DFT results

BaPbN2C2S2Cl2 [Pm] by rev-vdW-DF2 => volume per atom 21.7 Å^3/atom
trigonal CaAl2Si2 [P-3m1] by MACE-MPA-0 (machine-learned potential) => volume per atom 21.0 Å^3/atom; vs lab value: volume 21.11 Å³/atom (diffraction)
monoclinic In2AlGaN4 [Pm] by LDA => volume per atom 12.7 Å^3/atom
Sc3BiO6 [R3] by PBE => volume per atom 12.9 Å^3/atom
tetragonal MgCdGe2As4 [I-4] by LDA => volume per atom 24.6 Å^3/atom
In [Fm-3m] by PBE => volume per atom 27.6 Å^3/atom; vs lab value: In (I4/mmm): volume 26.14 Å³/atom (diffraction)
cubic RuCoNiAl [F-43m] by PBEsol => volume per atom 11.9 Å^3/atom
tetragonal In2BAlN4 [I-4] by PBEsol => volume per atom 11.1 Å^3/atom
rhombohedral Au5Bi [R32] by PBE => volume per atom 20.1 Å^3/atom
monoclinic Ca3Ag2AuPSb2 [Pm] by PBEsol => volume per atom 22.0 Å^3/atom
GeSi4C [P3m1] by PBEsol => volume per atom 16.9 Å^3/atom
CsCl-type YZn by rSCAN => volume per atom 22.6 Å^3/atom; vs lab value: volume 22.56 Å³/atom (diffraction)
rock salt TiC by BLYP => volume per atom 10.5 Å^3/atom; vs lab value: volume 10.13 Å³/atom (diffraction)
MoO2 [Fd-3m] by PBEsol => volume per atom 11.1 Å^3/atom; vs lab value: MoO2 (P21/c): volume 10.96 Å³/atom (diffraction)
rhombohedral WMoN [R3m] by PET-MAD-S 1.6 (machine-learned potential) => volume per atom 12.0 Å^3/atom
orthorhombic Au4BrCl3 [Imm2] by PBE => volume per atom 29.3 Å^3/atom
monoclinic SnGe2SiO8 [Pm] by r²SCAN => volume per atom 9.6 Å^3/atom
tetragonal La2Co2O3Se2 [I4/mmm] by PBEsol (remark: not the ground state) => volume per atom 16.0 Å^3/atom; vs lab value: volume 16.95 Å³/atom (diffraction)
Cd2SSe [P-4m2] by PBE => volume per atom 27.9 Å^3/atom
tetragonal YCrO4 [I4_1/a] by SevenNet-0 (machine-learned potential) => volume per atom 12.2 Å^3/atom; vs lab value: YCrO4 (I41/amd): volume 13.17 Å³/atom (diffraction)
monoclinic ScSbSeTe2 [Cm] by PBE+D3(BJ) => volume per atom 26.6 Å^3/atom
Mg4InSb [R-3m] by PBEsol => volume per atom 25.8 Å^3/atom
monoclinic ZrTiGe2Si2 [C2] by PBEsol => volume per atom 15.8 Å^3/atom
LiNbO3-type ZnGeO3 [R3c] by PBEsol => volume per atom 9.6 Å^3/atom